DFT results

[DFT (PBE)] Fe2CsP2 in #139: average volume per atom = 20.8 Å³/atom
[DFT (PBEsol)] 20 µm thick 3C-SiC layer doped at 5 × 10¹⁵ cm⁻³: formation enthalpy from the binaries = 0.0 meV per atom
[HSE06 hybrid DFT] LaGaBr4Cl2 in P2: formation energy per atom = -1.65 eV/atom
[r2SCAN meta-GGA] NdRhSn2 in Cmcm (remark: 4f levels left out): calculated bandgap energy = 0.00 eV
[r2SCAN meta-GGA] Be2ZnO3 in #9: formation energy per atom = -2.47 eV/atom
[r2SCAN meta-GGA] YLuF6 in #174: theoretical density = 6.05 g/cm3, signed distance to the hull of all other phases (positive above) = 17 meV per atom, cohesion energy = 6.14 eV/atom
[r2SCAN meta-GGA] Ba3InB3O9 in #148: net magnetization = 0.00 μ_B/atom
[r2SCAN meta-GGA] InZnLiO3 in #44: Eb (hydrogenic donor) = 9.92 meV, effective Bohr radius of a hydrogenic donor = 34.3 angstrom, static relative permittivity εr screening a point charge = 21.2
[VASP (PBEsol with hybrid band edges)] zinc-doped GaSb with a dopant concentration of 10^19 cm⁻³, grown at 700 °C and anion share 1: decimal logarithm of the hole number density per cubic centimetre = 19.00, EA − EV = 0.0107 eV, chemical-potential supersaturation = -0.748 eV
[r2SCAN+rVV10] TlCs3Cl4 in #229: theoretical density = 4.77 g/cm3, signed distance to the hull of all other phases (positive above) = 19 meV per atom, cohesion energy = 3.28 eV/atom
[DFT (PBE)] K4Au7Ge2 in R-3m, (0001) surface: work function φ = 2.73 eV
[r2SCAN meta-GGA] CuGa2 in Fm-3m: average volume per atom = 15.8 Å³/atom; vs measured: CuGa2 (P4/mmm): volume 15.59 Å³/atom (diffraction)
[rev-vdW-DF2] Tl2Na2OBr2 in #139: formation energy per atom = -1.15 eV/atom
[DFT (PBEsol)] KCaBi2O6 in Pmc21: average volume per atom = 14.5 Å³/atom
[PET-MAD, by classical dynamics] RbLiY2O4 in P2/m, element: Li, temperature: 600, vacancies: 2: base-10 logarithm of the lithium tracer diffusivity D* (or its upper bound) at 600 K and 2% vacancies on the Li sublattice, by MD using a universal MLIP = -5.51 cm²/s, log₁₀ σ_Li (ionic, 600 K, 2% of Li sites vacant, universal-potential MD, value or upper limit) = -0.97 S/cm, activation energy of lithium self-diffusion with 2% vacancies on the lithium sublattice from molecular dynamics with a universal machine-learning interatomic potential = 0.30 eV
[r2SCAN meta-GGA] PrPd2In in P63/mmc: average volume per atom = 21.6 Å³/atom